Computed values

Q: What does r²SCAN give for rhombohedral B₇P₂As₃Sb₂ [R3m, rhombohedral] (+2.4% biaxial strain in the (11-20) plane)?
A: The mean in-plane stress, positive in tension is 7.572 GPa.

Experimentally, BeO (P63mc) at ambient pressure has a band gap of 10.6 eV.
Q: What does LDA give for cubic BeO (beryllium oxide) [Pm3̄n, cubic] (at 5 GPa)?
A: The calculated band gap is 5.49 eV.

Task: estimate the GFN1-xTB (tight binding) result for tetragonal B₂AsN [P4̄m2, tetragonal] (at 8 GPa) (remark: without LO-TO splitting).
Answer: top optical phonon 882 cm-1

Task: estimate the HSE06 result for tetragonal ZnAgIn₂ [P4mm, tetragonal] (remark: doubtful).
Answer: mean Fermi velocity 12.64 10⁵ m/s

Q: What does PET-MAD-S 1.6 (machine-learned potential) give for cubic ordered Al₀.₇₅In₀.₂₅Se [Pm3̄m, cubic] (-0.8% uniaxial strain along [110])?
A: The lowest optical phonon at the zone centre (negative if imaginary) is 53.63 cm⁻¹.

Q: What does PBEsol give for trigonal Ag₂TeF₆ [P3̄1m, trigonal] (remark: doubtful: it relaxed to a cell whose proportions differ from the given one's by over 8%; without LO-TO splitting)?
A: The top optical phonon is 475 cm-1.

Q: What does r²SCAN give for SrCu2O2 [I41/amd] (-1.6% uniaxial strain along [110])?
A: The static permittivity is 13.2.

Q: What does HSE06 give for BaAuCd3 [I4mm]?
A: The bulk modulus is 41 GPa.

In experiments on Cl (Cmce) at ambient pressure, the highest zone-centre phonon is 539 cm⁻¹ (Raman spectroscopy).
Q: What does rVV10 give for orthorhombic Cl (chlorine) [Cmce, orthorhombic] (at 2 GPa) (remark: without LO-TO splitting)?
A: The top optical phonon is 432 cm-1.

Task: estimate the PBEsol result for LuCdPO [R-3m].
Answer: bulk modulus 99 GPa

Q: What does PET-OMat-S+D3(BJ) (machine-learned potential) give for In3Al2As3Sb2 [R3m]?
A: The volume is 28.7 Å³/atom.

Q: What does r2SCAN-L give for tetragonal FeCa₂O₂F₂ [I4/mmm, tetragonal]?
A: The net moment is 0.46 μB/atom.

Q: What does r²SCAN give for triclinic ScAsS₃Se [P1, triclinic] (remark: doubtful)?
A: The mean electronic relative permittivity is 6.707 and the long-wavelength refractive index (mean over directions) is 2.590.

Task: estimate the r²SCAN result for HfZrCo2Zn [Imm2].
Answer: density of states within about 0.2 eV of the Fermi level 0.841 states/eV per atom

Task: estimate the HSE06 result for rhombohedral SnPdTe₂ [R3̄m, rhombohedral] (remark: without LO-TO splitting).
Answer: top optical phonon 132 cm-1

Q: What does SevenNet-0 (machine-learned potential) give for InSnF5 [Immm] (+1.5% biaxial strain in the (001) plane, other dimensions held)?
A: The energy relative to the unstrained cell is 3.280 meV/atom and the mean in-plane stress, positive in tension is 1.595 GPa.

Q: What does PBEsol+DMFT give for monoclinic VLiSe₃ [Cm, monoclinic]?
A: The largest lasting moment of a d shell in the paramagnet is 0.000 μB and the largest instantaneous moment of a d shell is 1.743 μB.

Q: What does LDA give for HgCN2 [R-3m]?
A: The bulk modulus is 102 GPa.

Q: What does PET-OMat-S (machine-learned potential) give for monoclinic Al₃GaP₃Sb [Cm, monoclinic] (-1% uniaxial strain along [010])?
A: The energy relative to the unstrained cell is 0.757 meV/atom and the uniaxial stress, positive in tension is -1.070 GPa.

Task: estimate the PBEsol result for orthorhombic NbWCSi [Pmm2, orthorhombic].
Answer: volume 13.4 Å³/atom

In experiments on MnSb2O6 (trigonal chiral P321), the ordered moment is 4.6 μB (for Mn, 2.6 K, neutron powder diffraction).
Task: estimate the LDA result for MnSb2O6 [P-31m].
Answer: largest spin moment on one atom 4.397 μB

Q: What does PBEsol give for cubic InCoFeV [F4̄3m, cubic] (remark: not the ground state)?
A: The density of states within about 0.2 eV of the Fermi level is 0.831 states/eV per atom, the mean Fermi velocity is 1.547 10⁵ m/s, the spin polarisation near the Fermi level is 73.96 %, the shear modulus (Hill average) is 44.17 GPa, the Young's modulus (Hill average) is 123.3 GPa and the elastic constant C11 is 227.3 GPa.

Task: estimate the r²SCAN result for monoclinic Al₃Cu₃Se₄S₂ [Cm, monoclinic].
Answer: highest zone-centre vibration of the computed cell 499.2 cm⁻¹ and energy of mixing from CuAlSe2 and CuAlS2 in the P3m1 structure 3.082 meV/atom

As measured, La2Te3 (I-43d) has a band gap of 1.4 eV.
Q: What does r²SCAN give for rhombohedral La₂Te₃ (lanthanum(III) telluride) [R3̄c, rhombohedral]?
A: The calculated smallest direct gap is 2.116 eV.

Task: estimate the r²SCAN result for monoclinic FeIn₂Cu₃S₆ [C2, monoclinic] (remark: not the ground state).
Answer: density of states within about 0.4 eV of the Fermi level 0.232 states/eV per atom, spin polarisation near the Fermi level -33.20 % and largest spin moment on one atom 3.569 μB

In experiments on KNbO3 (Amm2), the electronic permittivity is 4.69 and the refractive index is 2.33 (at 633 nm). In experiments on KNbO3 (orthorhombic, Amm2), the size of the birefringence is 0.1789 (single crystal, at 532 nm).
Q: What does r2SCAN+D3(BJ)-ATM give for rhombohedral KNbO3 [R3m]?
A: The mean electronic relative permittivity is 4.932, the long-wavelength refractive index (mean over directions) is 2.221 and the birefringence (extraordinary less ordinary index) is -0.091.

Task: estimate the PBEsol result for rhombohedral SnPb₂Cd₂S₅ [R3m, rhombohedral].
Answer: hole mass (harmonic mean over directions) 0.468 m_e, shear modulus (Hill average) 27.00 GPa, Young's modulus (Hill average) 71.66 GPa, elastic constant C11 103.2 GPa and elastic constant C12 52.31 GPa

Task: estimate the PBEsol+D3(BJ) result for monoclinic SrH₂PbO₂BrCl [Cm, monoclinic].
Answer: volume 17.3 Å³/atom

Q: What does PBEsol give for Cs3KAg2As2 [Pm] (remark: doubtful)?
A: The static permittivity is 12.9.

Q: What does rSCAN give for hexagonal Ni₂Pt₃Ba [P6/mmm, hexagonal]?
A: The density of states within about 0.2 eV of the Fermi level is 0.810 states/eV per atom.

Task: estimate the r²SCAN result for cubic AlZnIrTi [F4̄3m, cubic] (-3% uniaxial strain along [111], other dimensions held).
Answer: energy relative to the unstrained cell 15.94 meV/atom and uniaxial stress, positive in tension -12.10 GPa

Task: estimate the PBEsol result for tetragonal VY₂AsO₈ [I4̄m2, tetragonal].
Answer: volume 13.1 Å³/atom